| Crystal | Space group | System | Theory | Remark | Result | measured |
|---|---|---|---|---|---|---|
| tetragonal CaHf2W2S6 | P4/mmm | at 5 GPa | DFT-PBEsol | - | ΔV/V -4.457 % | - |
| BaSrZr2O6 | P4/mmm | +2.4% uniaxial strain along [001], other dimensions held | DFT-PBEsol | doubtful | hole eff. mass (directional harmonic avg.) 1.268 mₑ | - |
| tetrataenite (FeNi) | - | - | DFT-PBE | - | mean density of states in a window of roughly ±0.2 eV centred on E_F 0.636 states/eV per atom; average Fermi velocity 4.658 10⁵ m/s; spin polarization near the Fermi level -45.38 %; largest local spin magnetic moment μ_spin 2.630 μB; relative energy E_rel vs. the CuPt-type polymorph -70.26 meV/atom | Fe0.5Ni0.5 (alloy, Fm-3m): ordered moment 2.6 μB (for Fe, neutron diffraction and magnetometry) |
| rhombohedral Ti3Nb2CN4 | R3m | - | PET-OMAD-S (machine-learned potential) | - | formation energy -1.47 eV/atom | - |
| KGeBiBr2 | P-6m2 | at 1.5 GPa | DFT (r2SCAN) | - | mean density of states in a window of roughly ±0.2 eV centred on E_F 1.054 states/eV per atom | - |
| rhombohedral ordered Cd0.5Zn0.5O | R3m | - | DFT (r2SCAN) | doubtful: it includes the strain energy of another functional's geometry | formation energy -1.36 eV/atom | - |
| AgI | Fm-3m | - | DFT-PBEsol | - | Poisson's ratio (Voigt–Reuss–Hill average) 0.365; polycrystalline P-wave velocity 3.011 km s⁻¹; isotropic aggregate V_S 1.387 km s⁻¹; elastic-constant Debye temperature T_D 155.1 K | AgI (B3, F-43m): transverse speed of sound 0.86 km/s (polycrystal); AgI (phase not stated): longitudinal speed of sound 2.29 km/s (298 K), Debye temperature 134 K; AgI (wurtzite, P63mc): Poisson's ratio 0.413 (298 K, Hill average of measured single-crystal constants, ultrasonic pulse) |
| trigonal PdNi6Cu2Sn3 | P-3m1 | - | PET-OMat-S (machine-learned potential) | - | elastic constant C11 239.0 GPa; elastic constant C12 125.7 GPa; elastic constant C13 91.28 GPa; elastic constant C33 265.5 GPa; elastic constant C44 24.53 GPa | - |
| orthorhombic NiCr2PtO6 | Cmmm | - | PBE+U | - | largest local spin magnetic moment μ_spin 2.860 μB | - |
| cubic AuInSn | F-43m | - | PET-OMat-S (machine-learned potential) | without LO-TO splitting | highest phonon wavenumber at q = 0 (without LO–TO splitting) 104 cm^-1 | - |
| rocksalt titanium(IV) carbide | Fm-3m | - | PET-OMAD-S (machine-learned potential) | - | volume per atom 9.9 Å³ per atom | volume 10.13 Å³/atom (diffraction) |
| orthorhombic AlBN2 | Pmc21 | +1% uniaxial strain along [100] | HSE06@PBE | - | calculated smallest valence-to-conduction band gap at the same k-point 6.000 eV | - |
| CsCl-type MgAu | - | - | optB88-vdW | - | mean density of states in a window of roughly ±0.2 eV centred on E_F 0.279 states/eV per atom; average Fermi velocity 13.15 10⁵ m/s | - |
| orthorhombic zinc tin trioxide | Pnma | - | DFT-PBE | - | volume per atom 11.5 Å³ per atom | - |
| tetragonal ordered SnS0.5Se0.5 | P4/mmm | +1.6% uniaxial strain along [100] | DFT-PBE | - | unit-cell parameter c 5.952 Å; crystal density 5.449 g/cm3; average nearest-neighbor distance ⟨d_NN⟩ 2.976 Å; d_min(Sn–first shell) 2.976 Å; longest Sn–X distance (X = first-shell neighbor) 2.987 Å; average lateral strain -0.545 % | - |
| Pb2CdSn3Te6 | P4/mmm | - | DFT-PBE | without LO-TO splitting | highest phonon wavenumber at q = 0 (without LO–TO splitting) 121 cm^-1 | - |